First-principles data

Compound & Space group & System & Method & Remark & Result & expt. \\
\hline
Mg2ZrSnN4 & P2/m & - & rVV10 & - & calculated direct band gap 1.562 eV & - \\
Hf$_5$N$_3$Ti$_2$ & R$\bar{3}$m, #166 & - & r²SCAN & - & mean atomic volume 15.2 Å³/atom & - \\
BiLu$_2$P & P4/nmm, #129 & - & GGA-PBEsol & - & mean atomic volume 27.3 Å³/atom & - \\
L12 Sn$_3$U & - & - & GGA-PBEsol & not the ground state; doubtful & spin polarization near E$_F$ 47.90 %; largest single-site spin moment (m$_{max}$) 1.235 μ_B & - \\
CN$_2$NbW$_2$ & Amm2, #38 & -2% uniaxial strain parallel to [100] & r²SCAN & - & mean atomic volume 10.4 Å³/atom & - \\
CoGeOs$_2$ & F$\bar{4}$3m, #216 & - & PBEsol+DMFT & - & calculated energy gap 0.00 eV & - \\
L21 Co$_2$MnSi & - & (001) plane strained biaxially by -2.4% & TM & - & DOS near E$_F$ (about ±0.2 eV) 0.305 states/eV per atom; average Fermi velocity 5.073 10⁵ m/s; spin polarization near E$_F$ 100 %; largest single-site spin moment (m$_{max}$) 2.941 μ_B; strain-induced change in total energy 14.44 meV atom⁻¹; mean in-plane stress σ$_∥$ (positive = tensile) -8.497 GPa & unstrained Co2MnSi (Heusler, Fm-3m): ordered moment = 3.57 μB (for Mn) \\
Pb$_4$Po$_3$Te & Pm$\bar{3}$m, #221 & - & optB88-vdW & - & bulk modulus B$_0$ 40 GPa & - \\
ordered Sn$_{1.5}$Ge$_{0.5}$N & P6$_3$/mmc, #194 & - & GGA-PBEsol & - & formation enthalpy 0.31 eV per atom & - \\
Co$_4$NNi$_4$ & I4/mmm, #139 & - & r²SCAN & - & net magnetization 1.03 μB/atom & - \\
IrSn & Cmcm, #63 & - & PET-OMAD-S (machine-learned potential) & - & mean atomic volume 19.2 Å³/atom & IrSn (P63/mmc): volume = 19.05 Å³/atom (diffraction) \\
WPd4 & R-3m & - & HSE & - & DOS near E$_F$ (about ±0.2 eV) 0.759 states/eV per atom & - \\
Al$_3$Ir$_3$Ti$_2$ & R$\bar{3}$m, #166 & - & r²SCAN & - & calculated energy gap 0.00 eV & - \\
strontium yttrium ruthenate & P4/mmm, #123 & - & r²SCAN & - & formation enthalpy -2.53 eV per atom & - \\
Sc2ZrNiCu2Al3 & Amm2 & +1.5% biaxial strain in the (100) plane & GGA-PBEsol & doubtful & strain-induced change in total energy 1.254 meV atom⁻¹ & - \\
Ge$_2$NiRuSr & I$\bar{4}$m2, #119 & (100) plane strained biaxially by +0.8% & r2SCAN-L & - & DOS near E$_F$ (about ±0.2 eV) 0.357 states/eV per atom; strain-induced change in total energy 0.875 meV atom⁻¹; mean in-plane stress σ$_∥$ (positive = tensile) 1.116 GPa & - \\